Calculated properties

orthorhombic KAsNb₂O₆ in Amm2, pressurized to 6 GPa by GGA-PBEsol => near-Fermi-level density of states (DOS, window half-width ≈ 0.2 eV) 0.415 states/eV per atom
Mg3HgZn3S7 in R3m by r²SCAN => volume per atom 22 Å^3/atom
rhombohedral FeIn₂SnO₆ in R3̄, ferromagnetic (0001) planes stacked antiferromagnetically by r²SCAN (remark: doubtful: the cell isn't fully relaxed) => magnetic moment per atom 0.0 μB per atom
tetragonal CsRbF₄ in I4₁/amd by r2SCAN+SOC (remark: doubtful: it includes the strain energy of another functional's geometry) => formation energy -1.9 eV/atom
trigonal Rb₂Sn₂AsBi in P3m1, lattice fixed to that of Rb₂Sn₂SbBi by GGA-PBEsol (remark: doubtful: the gap is so narrow that the bands may be crossed or inverted) => computed lowest direct band-gap energy E_dir 0.216 eV
AgTaO3 in Pm-3m by r²SCAN => directional harmonic mean hole mass ⟨1/mh*⟩⁻¹ 1.610 m₀, G_VRH 101.4 GPa, Hill-averaged Young's modulus 264.9 GPa, elastic stiffness c11 464.6 GPa, elastic stiffness c12 109.0 GPa
Al4Se4TeS in Pmm2 by HLE17 => computed lowest direct band-gap energy E_dir 3.031 eV
rhombohedral MgLa₂NbO₆ in R3̄ by PET-OMat-S (machine-learned potential) => incompressibility 147 GPa
tetragonal IrRh₂Pt₁₂ in I4/m, pressurized to 5 GPa by r²SCAN => optical reflectivity at a wavelength of 589 nm 78.08 %, index of refraction at 589 nm 2.132, extinction coefficient at 589 nm 5.394, index of refraction at 193 nm 1.048, extinction coefficient at 193 nm 1.415
tetragonal In₂Al₃As₄P in I4̄m2 by PET-MAD-S 1.6 (machine-learned potential) => volume per atom 24 Å^3/atom
orthorhombic CaAg₂ in Imma, (001) biaxial strain, ε = +1% by r²SCAN => strain energy Es 0.847 meV/atom, average in-plane normal stress (+ tensile, − compressive) 0.597 GPa
monoclinic Cs₂Rb₂Au₂PAs in Pm by LDA (remark: doubtful) => electron effective mass 0.43 m₀
Ti5Te4 in I4/m, at 0.5 GPa by r²SCAN => volume per atom 22 Å^3/atom; vs experiment: Ti5Te4 (I4/m) at ambient pressure: volume 21.65 Å³/atom (diffraction)
trigonal FeMnCo₂Pt₈ in P3̄1m by MACE-MPA-0 (machine-learned potential) => formation energy -0.1 eV/atom
monoclinic Rb₂LaYO₄ in P2/m by SevenNet-l3i5+D3(BJ) (machine-learned potential) => incompressibility 78 GPa
YGaCl6 in R-3, on the lattice of BiGaCl6 by HSE06 => elastic stiffness c33 56.70 GPa, elastic stiffness c44 26.58 GPa, isotropic Poisson ratio (VRH) 0.153, vL (polycrystal) 3.821 km s⁻¹, vt (polycrystal) 2.445 km s⁻¹, θD^el 271.6 K
monoclinic C₂₀H₁₄N₂S₆ in P2₁/c, pressurized to 1.5 GPa by DD-RSH-CAM => computed band gap 2.2 eV
Cu8SnGe in P422, +0.5% uniaxial strain along [110] by r²SCAN => near-Fermi-level density of states (DOS, window half-width ≈ 0.2 eV) 0.235 states/eV per atom, strain energy Es 0.080 meV/atom, tension-positive uniaxial stress 0.543 GPa
triclinic Ca₂CrP₃ in P1̄, (001) biaxial strain, ε = -2% by SCAN+rVV10 => near-Fermi-level density of states (DOS, window half-width ≈ 0.4 eV) 0.392 states/eV per atom
tetragonal Co₆PtPd in P4/mmm, +3.6% strain applied along the [110] axis by PBEsol+SOC => near-Fermi-level density of states (DOS, window half-width ≈ 0.2 eV) 1.160 states/eV per atom, maximum site-projected spin moment 1.786 μ_B, maximum absolute local orbital moment 0.087 μ_B
tetragonal Au₅CoNi₂ in I4/mmm by MS2 => computed band gap 0.0 eV
tetragonal NiZnC₄N₄ in P4₂/mcm, pressurized to 3 GPa by HSE06 => computed band gap 4.9 eV
tetragonal MgAu₂SnSe₄ in I4̄ by HSE06 => electron effective mass 0.05 m₀
hexagonal ScPd₆Ge₂ in P6̄2m by r²SCAN => crystallographic density Dx 9.907 g cm⁻³, average nearest-neighbor distance 2.578 Å, cell length a 7.246 Å, unit-cell parameter c 3.055 Å, average nearest-neighbor distance at the 11-coordinate Ge site 2.752 Å
monoclinic MoPd₃Ni in C2/c by EAM (force field) => volume per atom 15 Å^3/atom
Pd6BBi2 in Fm-3m by LAK => formation energy -0.2 eV/atom
rhombohedral V₂Se₃ in R3̄c by PBEsol+DMFT => largest paramagnetic-state d-shell local moment at long times 1.290 μ_B, largest instantaneous d-shell magnetic moment 2.172 μ_B, effective mass enhancement 2.797
BSb in P42/mnm, +2.4% shear strain between [110] and [001] by HSE06 => computed band gap 1.1 eV
rhombohedral Ta₄Se₃S₅ in R3m by r2SCAN+D3(BJ) => formation energy -1.1 eV/atom
cubic AlSn₂TaO₆ in Fm3̄m, lattice fixed to that of ScSn₂TaO₆ by r²SCAN (remark: doubtful) => extinction coefficient at 589 nm 0.000
rhombohedral PbLaBiZrO₆ in R3 by HSE06 => formation energy -2.4 eV/atom
trigonal WNbSeTe₃ in P3m1, +1.5% shear deformation between [11̄00] and [112̄0] by rev-vdW-DF2 => near-Fermi-level density of states (DOS, window half-width ≈ 0.4 eV) 0.512 states/eV per atom, strain energy Es 0.384 meV/atom, shear stress 0.386 GPa